Volume, by material and method

### Li12Mg3Si4 (I-43d)
| source | value | notes |
|---|---|---|
| expt. | 16.06 Å³/atom | diffraction |
| r²SCAN | 16 Å³/atom | calculated |

### Sr3UO6 (P21/c)
| source | value | notes |
|---|---|---|
| expt. | 16.09 Å³/atom | diffraction |
| r2SCAN+U | 16.17 Å³/atom | calculated |
| r2SCANh | 16.05 Å³/atom | calculated |
| r2SCAN+rVV10 | 15.97 Å³/atom | calculated |
| r²SCAN | 16.16 Å³/atom | calculated |
| GGA-PBE | 16.5 Å³/atom | calculated |

### Ti3Ag (P4/mmm)
| source | value | notes |
|---|---|---|
| expt. | 17.31 Å³/atom | diffraction |
| GGA-PBEsol | 16.53 Å³/atom | calculated |
| r²SCAN | 17.08 Å³/atom | calculated |
| HSE | 17.16 Å³/atom | calculated |
| rMS-RPBEl | 17.26 Å³/atom | calculated |
| MACE-MPA-0 (machine-learned potential) | 17.29 Å³/atom | calculated |

### CsErZnTe3 (Cmcm)
| source | value | notes |
|---|---|---|
| expt. | 35.01 Å³/atom | 153 K, diffraction |
| LDA | 32.8 Å³/atom | calculated |
| PBE0 | 36.66 Å³/atom | calculated |
| HSE | 36.74 Å³/atom | calculated |
| AM05 | 35.71 Å³/atom | calculated |
| optB88-vdW | 35.63 Å³/atom | calculated |
| vdW-DF-cx | 34.47 Å³/atom | calculated |
| GGA-PBEsol | 34.52 Å³/atom | calculated |
| GGA-PBE | 37.2 Å³/atom | calculated |

### Bi3Se4 (R-3m)
| source | value | notes |
|---|---|---|
| expt. | 29.67 Å³/atom | diffraction |
| optB86b-vdW | 28.98 Å³/atom | calculated |
| PBE+D3 | 29.25 Å³/atom | calculated |
| GFN1-xTB (tight binding) | 25.82 Å³/atom | calculated |
| r²SCAN | 30.2 Å³/atom | calculated |
| optB88-vdW | 29.74 Å³/atom | calculated |
| rev-vdW-DF2 | 29.12 Å³/atom | calculated |
| LDA | 27.43 Å³/atom | calculated |
| r2SCAN+rVV10 | 29.08 Å³/atom | calculated |

### C5H5AlBr3N (P21/c)
| source | value | notes |
|---|---|---|
| expt. | 16.41 Å³/atom | 123 K, diffraction |
| r2SCAN+rVV10 | 15.93 Å³/atom | calculated |

### K2Zn2Be2Si3O11 (Imma)
| source | value | notes |
|---|---|---|
| expt. | 12.18 Å³/atom | diffraction |
| r²SCAN | 12.17 Å³/atom | calculated |

### ZnPdF6 (R-3)
| source | value | notes |
|---|---|---|
| expt. | 12.10 Å³/atom | diffraction |
| LDA | 11.26 Å³/atom | calculated |
| PET-OMat-S+D3(BJ) (machine-learned potential) | 12.41 Å³/atom | calculated |
| r²SCAN | 12.08 Å³/atom | calculated |
| r2SCAN+D3(BJ) | 11.85 Å³/atom | calculated |
| rev-vdW-DF2 | 12.19 Å³/atom | calculated |
| r2SCAN0 | 12 Å³/atom | calculated |
| HSE | 12.75 Å³/atom | calculated |
| GGA-PBEsol | 12.26 Å³/atom | calculated |

### Ni3Sn-type UPt3
| source | value | notes |
|---|---|---|
| expt. | 17.62 Å³/atom | diffraction |
| GGA-PBE | 18.02 Å³/atom | calculated |
| GGA-PBEsol | 17.27 Å³/atom | calculated |
| LDA | 16.94 Å³/atom | calculated |
| SevenNet-0 (machine-learned potential) | 18.06 Å³/atom | calculated |
| PET-OMat-S (machine-learned potential) | 17.97 Å³/atom | calculated |
| r²SCAN | 17.83 Å³/atom | calculated |

### melilite-type Ba2CoSi2O7
| source | value | notes |
|---|---|---|
| expt. | 14.85 Å³/atom | 293 K, diffraction |
| r2SCANh | 15.21 Å³/atom | calculated |
| GGA-PBEsol | 15 Å³/atom | calculated |
| PET-OMat-S (machine-learned potential) | 15.77 Å³/atom | calculated |
| r2SCAN+U | 15.31 Å³/atom | calculated |
| rigid-ion Morse (force field) | 15.71 Å³/atom | calculated |
| r²SCAN | 15.27 Å³/atom | calculated |
| PBE+U | 15.65 Å³/atom | calculated |
| HSE | 15.31 Å³/atom | calculated |

### NaScB2O5 (P21/c)
| source | value | notes |
|---|---|---|
| expt. | 11.06 Å³/atom | 293 K, diffraction |
| r²SCAN | 10.95 Å³/atom | calculated |

### C6H8O5 (P2/c)
| source | value | notes |
|---|---|---|
| expt. | 8.54 Å³/atom | 203 K, diffraction |
| r2SCAN+D3(BJ) | 8.112 Å³/atom | calculated |
| r2SCAN+rVV10 | 8 Å³/atom | calculated |
| rVV10 | 8.282 Å³/atom | calculated |
| HSE06+D3 | 8.249 Å³/atom | calculated |